| compound | space group | case | observed | method | remark | net magnetic moment μ [Bohr magnetons per atom] |
|---|---|---|---|---|---|---|
| Co6Cu2AgAl6 | Fmmm, orthorhombic | - | - | r2SCAN | - | 0.54 |
| FePt4Pd4 | I4/mmm, tetragonal | in the unit cell of FePt4Ni4 | - | PBEsol | - | 0.53 |
| L12 VPd3 | - | - | - | TPSS | - | 0.32 |
| DySH | P-6m2, hexagonal | - | - | r2SCAN | - | 1.67 |
| GdCu2P2 | I4/mmm | - | - | PBEsol+SOC | - | 1.37 |
| RbErS2 | R-3m, rhombohedral | under uniaxial strain of +2% in the [1-100] direction | - | HSE06 | - | 0.75 |
| Mo2CrN | P63/mmc | - | - | r2SCAN | - | 0.66 |
| Fe3RhPt2 | P3m1, trigonal | in the unit cell of Ru3RhPt2 | - | r2SCAN | - | 1.69 |
| TiNbCu4Al2 | P4/mmm, tetragonal | - | - | vdW-DF-cx | doubtful | 0.08 |
| WCo7 | Fm-3m, cubic | - | - | r2SCAN | - | 1.11 |
| L21 MnCo2Ge | - | - | saturation moment per atom = 1.267 μB (5 K, SQUID magnetometry) | BLYP | - | 1.26 |
| SrFeSn2Ge | I4mm, tetragonal | - | - | optB88-vdW | - | 0.24 |
| CrNiSn | F-43m | - | - | PBEsol | not the ground state | 0.71 |
| C14H24CoN2O15As4 | C2/c, monoclinic | in the unit cell of C14H24CoN2O15P4 | - | rVV10 | - | 0.05 |
| Zr2Mn6B | Fm-3m, cubic | uud state | - | r2SCAN | doubtful | 0.48 |
| V2MoS4Se2 | P-6m2 | - | - | HSE06 | - | 0.23 |